Simulation summary

Q: What does PBEsol give for CaCu5-type YCo5 (biaxial ε_∥ = +1.5%, (0001) plane)?
A: The density of states within about 0.2 eV of the Fermi level is 1.539 states/eV per atom, the spin polarisation near the Fermi level is -80.21 %, the largest spin moment on one atom is 1.588 μB, the energy relative to the unstrained cell is 4.521 meV/atom and the mean in-plane stress, positive in tension is 3.528 GPa.
Experimentally, unstrained YCo5 (P6/mmm) has an ordered moment of 1.48 μB (for Co, 290 K, neutron powder diffraction).

Task: estimate the PBEsol result for TaNbN2 (Imm2) (biaxial ε_∥ = +0.8%, (001) plane).
Answer: density of states within about 0.2 eV of the Fermi level 0.065 states/eV per atom, energy relative to the unstrained cell 3.075 meV/atom and mean in-plane stress, positive in tension 6.043 GPa